| crystal | symmetry | case | observed | functional | remark | enthalpy of formation [eV atom⁻¹] |
|---|---|---|---|---|---|---|
| B2 HfNi | Pm3̄m, No. 221 | - | HfNi (Cmcm): formation enthalpy = -96.6 kJ/mol (298 K, direct synthesis calorimetry) | DFT-LDA | - | -0.43 |
| Au₄CuGa₂Mn | P4/mmm, No. 123 | - | - | rMS-RPBEl | not the ground state; doubtful: it includes the strain energy of another functional's geometry | -0.20 |
| CoCuS₂Y₄ | Amm2, No. 38 | - | - | DFT-LDA | doubtful: it includes the strain energy of another functional's geometry | -1.23 |
| W3GaC2 | P63/mmc | - | - | DFT (PBEsol) | - | 0.11 |
| La2Pd2Al | Fdd2 | - | - | PET-OMat-S (machine-learned potential) | - | -0.81 |
| InNiSr | Pnma, No. 62 | - | - | TM | doubtful: it includes the strain energy of another functional's geometry | -0.19 |
| Cr₃Cu | P6₃/mmc, No. 194 | - | - | DFT (r2SCAN) | doubtful: it includes the strain energy of another functional's geometry | 0.53 |
| HfTi7S8 | P-6m2 | - | - | SCAN | doubtful: it includes the strain energy of another functional's geometry | -1.67 |
| Be₄HgTe₅ | I4̄m2, No. 119 | - | - | DFT (PBEsol) | - | -0.27 |
| CuHfN2 | I41/amd | - | - | PET-MAD-S 1.6 (machine-learned potential) | - | -0.89 |
| AuTi₂V | P4₂/mmc, No. 131 | - | - | vdW-DF3-opt1 | - | -0.29 |
| Ag₄HfZn | F4̄3m, No. 216 | - | - | WC | doubtful: it includes the strain energy of another functional's geometry | 0.14 |
| BiO₄S₈Sc₇ | I4mm, No. 107 | - | - | DFT (PBEsol) | - | -2.18 |
| La₂MnP₄Pd₃ | P4̄m2, No. 115 | - | - | SevenNet-0 (machine-learned potential) | not the ground state | -0.94 |
| Sr4Cu4TeSSe4 | P-1 | - | - | DFT (PBEsol) | - | -1.09 |
| Co₅Nb | Cmmm, No. 65 | spin-polarized, FM | - | MS-PBEl | doubtful: it includes the strain energy of another functional's geometry | -0.06 |